DFT results

Task: estimate the r2SCAN+rVV10 result for a (1 0 0) slab of orthorhombic Rb2PdSSe [Imm2] (t_film = 3.7 Å).
Answer: ionization potential 3.7 eV

Task: estimate the r2SCAN result for neutral Pd on the Au site (next to 4 Al, 8 Au and 1 Pd) in monoclinic PdAu3Al [C2/m] (30-atom supercell, elemental reference states).
Answer: E_f -0.7 eV

Q: What does r2SCAN give for a Te dopant on an As site in trigonal Ga6N2P3As [P3m1] (sublattice concentration 1/4) (remark: doubtful: the moment doesn't fit the electron count, so bands are partly filled on this k-mesh)?
A: The cell spin magnetic moment is 0.556 μ_B and the maximum atom-resolved spin moment is 0.037 μ_B.

Q: What does PBEsol give for Nb substituting for Ti (site 1 of 2) in Ti3Rh2NiGaAl2 [Amm2] (16.7% Nb)?
A: The DOS within ~0.4 eV of EF is 0.586 states/eV per atom.

Q: What does PET-OMat-S (machine-learned potential) give for a Cd dopant on an In site (10-fold site) in hexagonal BaRh2In9 [P6/mmm] (sublattice concentration 1/18)?
A: The substitutional energy is 0.0 eV.

Task: estimate the r2SCAN result for a neutral La vacancy (site 2 of 2) in cubic La2O3 [Ia-3] (40-atom cell).
Answer: average outward breathing displacement of the defect's nearest neighbours 0.484 angstrom and max. displacement of host atoms 0.501 angstrom

Q: What does PBEsol give for a Hg dopant on an Al site (site 2 of 6) in tetragonal CoNi3Cu2Al6 [P4mm] (8.33% Hg substitution)?
A: The unit-cell parameter a is 2.877 angstrom, the c-axis length is 17.81 angstrom, the average nearest-neighbor distance at the 14-coordinate dopant site is 2.763 angstrom and the relative change in volume per atom is 2.251 %.

Q: What does mBEEF give for a (1 0 0) slab of tetragonal ordered Sr0.8Ca0.2S [I4/mmm] (t_film = 4.2 Å)?
A: The ionization potential is 5.1 eV.

Task: estimate the HSE06 result for rock salt GaTe [Fm-3m].
Answer: DOS within ~0.4 eV of EF 0.346 states/eV per atom

Task: estimate the HSE06 result for S substituting for O in Ca4Bi2O [I4/mmm] (1 in 5).
Answer: calculated maximum gap around the Fermi energy 1.475 eV and calculated HOMO-LUMO gap 1.475 eV

Q: What does optB88-vdW give for a (10-10) slab of trigonal Ti2NbAl3 [P-3m1] (t_film = 7.8 Å)?
A: The DOS within ~0.2 eV of EF is 0.879 states/eV per atom.

Task: estimate the r2SCAN+rVV10 result for a Co dopant on an Al site in chalcopyrite AgAlSe2 [I-42d] (25% Co substitution) (remark: doubtful).
Answer: cell spin magnetic moment 2.085 μ_B

Task: estimate the MACE-MPA-0+D3(BJ) (machine-learned potential) result for a neutral Ga vacancy (next to 1 In and 3 Te) in InGa2TeSe2 [P3m1] (48-atom cell, from the pure elements).
Answer: E_f 1.8 eV

Q: What does HSE06 give for a neutral Sr vacancy in Sr2Cu4GeP3 [P-4m2] (40-atom cell, from the pure elements) (remark: doubtful: it includes the strain energy of another functional's geometry)?
A: The E_f is 4.0 eV.

Q: What does HSE12s give for a (0 0 1) slab of monoclinic Zr2RhAu6 [C2/m] (t_film = 12.5 Å)?
A: The DOS within ~0.2 eV of EF is 0.441 states/eV per atom.

Task: estimate the PET-OMAD-S (machine-learned potential) result for monoclinic RhAsP [P21/c].
Answer: ΔHf -0.7 eV atom⁻¹

Q: What does MGGAC give for a neutral Li interstitial defect in monoclinic RbCrO3Cl [P21/c] (24-atom supercell)?
A: The cell spin magnetic moment is 1 μ_B and the maximum atom-resolved spin moment is 0.568 μ_B.

Task: estimate the RS-DDH result for B substituting for P (site 2 of 2) in CdP2 [Pna21] (1 in 16).
Answer: calculated maximum gap around the Fermi energy 1.014 eV and calculated HOMO-LUMO gap 1.014 eV
Experimentally, undoped CdP2 (P43212) has a band gap of 2.06 eV (single crystal, 300 K).

Task: estimate the MACE-MPA-0 (machine-learned potential) result for hexagonal Hf3Co2Zn3 [P-62m].
Answer: Hill-averaged shear modulus GH 52.68 GPa, Young's modulus (Voigt–Reuss–Hill average) 138.2 GPa, second-order elastic constant C11 182.8 GPa, second-order elastic constant C12 88.05 GPa, second-order elastic constant C13 96.34 GPa and second-order elastic constant C33 172.6 GPa

Task: estimate the r2SCAN result for CuMnFe4O8 [F-43m].
Answer: DOS within ~0.4 eV of EF 0.451 states/eV per atom, spin polarization near the Fermi level 62.29 % and maximum atom-resolved spin moment 4.064 μ_B

Task: estimate the r2SCAN result for an Au dopant on a Zn site (6-fold site) in rhombohedral Cu2ZnO4 [R3m] (sublattice concentration 1/4).
Answer: DOS within ~0.4 eV of EF 0.836 states/eV per atom

Q: What does r2SCAN+D3(BJ) give for a 2D sheet of orthorhombic BiSbTe3 [Pmn21] (number of layers: 2)?
A: The ionization potential is 5.0 eV.

Q: What does PBEsol give for orthorhombic Ca3ScNBi2 [Immm]?
A: The mean atomic volume is 24 Å³/atom.

Task: estimate the PBEsol result for TiTaFeCo [F-43m].
Answer: second-order elastic constant C12 163.7 GPa, second-order elastic constant C44 70.43 GPa, maximum atom-resolved spin moment 1.035 μ_B, Hill-averaged Poisson ratio 0.348, polycrystalline longitudinal sound velocity 5.390 km s⁻¹ and aggregate shear-wave velocity VS 2.604 km s⁻¹